When Rb₅HBr₃F (Cm) (keeping the Cs₅HBr₃F lattice) is calculated with RS-DDH, the calculated direct gap Eg,dir is 6.065 eV.
We ran GW (G0W0@HSE06) on LaNbO4 (I41/a) (-3% uniaxial strain along [001]) and found that its calculated direct gap Eg,dir is 6.407 eV. Experiment gives unstrained LaNbO4 (monoclinic fergusonite, C2/c) a band gap of 4.35 eV (powder, UV-vis diffuse reflectance).
We ran HSE06 on Sr₂LaTaO₆ (R-3) and found that its calculated direct gap Eg,dir is 5.487 eV.
We ran r2SCAN0 on monoclinic In₂Ge₂O₇ (+1.5% biaxial strain parallel to (001), zero out-of-plane strain) and found that its calculated direct gap Eg,dir is 4.734 eV. In experiments on unstrained In2Ge2O7 (C2/m), the band gap is 4.43 eV.
When LiZn₂ScO₄ (I-42m) is calculated with DD-RSH-CAM, the calculated direct gap Eg,dir is 6.250 eV.
When ordered Ga₀.₂₅Al₀.₇₅N (P3m1) is calculated with HSE06, the calculated direct gap Eg,dir is 4.725 eV. In the lab, Ga0.25Al0.75N (alloy, P63mc) shows a band gap of 5.2 eV (film, doped, 295 K, photoluminescence).
When LuScTe₂BrCl (Pmm2) (under biaxial strain of -1.5% in the (001) plane) is calculated with HSE06+D3, the calculated direct gap Eg,dir is 1.534 eV, the E_strained − E_unstrained is 4.426 meV atom⁻¹ and the mean in-plane normal stress in the tension-positive convention is -1.523 GPa.
We ran evGW@r2SCAN on In3AlAs2Sb2 (Pmm2) (+2% uniaxial strain along [010]) and found that its calculated direct gap Eg,dir is 0.455 eV.